Computed values

At the DFT-PBE level, NiMo (space group Pm-3m) shows a mean atomic volume of 13.4 Å^3/atom.

At the SevenNet-0 (machine-learned potential) level, LuSc3Ga2Al2O12 (space group R3, rhombohedral) shows a mean atomic volume of 10.7 Å^3/atom.

At the DFT (LDA) level, Mg3Zn3TeS2Se3 (space group P31m, trigonal) shows a mean atomic volume of 23.8 Å^3/atom.

At the MACE-MPA-0 (machine-learned potential) level, Ti2SiGe (space group Pmmm, orthorhombic) (-3% [001] uniaxial strain) shows a mean atomic volume of 15.2 Å^3/atom.

According to DFT (r2SCAN), LiBiHfTiO6 (space group F-43m) (at 9 GPa) has a mean atomic volume of 11.9 Å^3/atom.

Experimentally, unstrained SiC (51-layer polytype, R3m) has a volume of 10.34 Å³/atom (diffraction). According to DFT-PBE, 51R-silicon carbide (biaxially strained by -0.8% in the (0001) plane) has a mean atomic volume of 10.3 Å^3/atom.

At the PET-OMAD-S (machine-learned potential) level, Ti2TaMo3 (space group Cmmm, orthorhombic) (biaxially strained by -2% in the (001) plane) shows a mean atomic volume of 15.5 Å^3/atom.

At the PBE+D3(BJ) level, Ag5CuSn6 (space group P-3m1, trigonal) (biaxially strained by -0.5% in the (0001) plane) shows a mean atomic volume of 21.8 Å^3/atom.

As measured, unstrained Mg (P63/mmc) has a volume of 23.79 Å³/atom (diffraction). According to MEAM (force field), hcp magnesium metal (space group P63/mmc, hexagonal) (biaxially strained by -3.6% in the (11-20) plane) has a mean atomic volume of 22.3 Å^3/atom.

According to PET-OMAD-S+D3(BJ) (machine-learned potential), GaAlO3 (space group R3c, rhombohedral) has a mean atomic volume of 9.0 Å^3/atom.

Experiment gives CuO (C2/c) a volume of 10.13 Å³/atom (diffraction). At the rSCAN level, zinc-blende copper(II) oxide shows a mean atomic volume of 11.2 Å^3/atom.

According to PET-OMat-S (machine-learned potential), BaLa2FeO6 (space group R-3, rhombohedral) has a mean atomic volume of 16.4 Å^3/atom.

According to DFT-PBE, Ge2SiC (space group P-4m2, tetragonal) has a mean atomic volume of 17.0 Å^3/atom.

When CrP (Pnma) is measured, the volume is 12.47 Å³/atom (diffraction). At the PET-OMat-S (machine-learned potential) level, MnP-type chromium monophosphide shows a mean atomic volume of 12.2 Å^3/atom.

According to PBE+rVV10L, Bi5Sb3 (space group R3m, rhombohedral) (at 3 GPa) has a mean atomic volume of 31.9 Å^3/atom.

At the PET-OMat-S (machine-learned potential) level, Co4HfZrSi4 (space group P4/mmm) (+1.2% uniaxial strain along [110]) shows a mean atomic volume of 13.5 Å^3/atom.